Measurements on YCo2Si2 (I4/mmm) find a = 3.888, c = 9.734 Å (powder, X-ray diffraction). When tetragonal yttrium cobalt silicide (YCo2Si2) (I4/mmm) is calculated with r2SCAN, the density is 6.050 g/cm³, the mean distance to the nearest neighbour is 2.404 Å, the lattice constant a is 3.852 Å, the lattice constant c is 9.729 Å and the mean distance from the Y site to its 16 nearest neighbours is 3.052 Å.

When monoclinic intermetallic YRh (P21/m) is calculated with HSE12+SOC, the density of states within about 0.4 eV of the Fermi level is 0.271 states/eV per atom.

When orthorhombic Al4InSbAs4 (Imm2) is calculated with AM05, the volume is 25.2 Å³ per atom.

When tetragonal AgPN2 (I-42d) is calculated with r2SCAN, the static permittivity is 11.2.

As measured, unstrained TiIr (P4/mmm) has a volume of 15.21 Å³/atom (diffraction). When TiIr (Cmmm) (-0.75% biaxial strain in the (001) plane) is calculated with r2SCAN, the volume is 14.7 Å³ per atom.

When orthorhombic intermetallic Ca2CdCuGa6 (C222) is calculated with SCAN, the density of states within about 0.4 eV of the Fermi level is 0.272 states/eV per atom.

We ran rSCAN on RbIrSe2 (P-3m1) and found that its mean electron mass is 0.37 electron masses.

When rhombohedral cesium indium oxide (CsInO2) (R-3m) is calculated with MACE-MPA-0 (machine-learned potential), the shear modulus (Hill average) is 38.61 GPa, the Young's modulus (Hill average) is 99.62 GPa, the elastic constant C11 is 154.6 GPa, the elastic constant C12 is 70.58 GPa, the elastic constant C13 is 35.37 GPa and the elastic constant C33 is 130.6 GPa.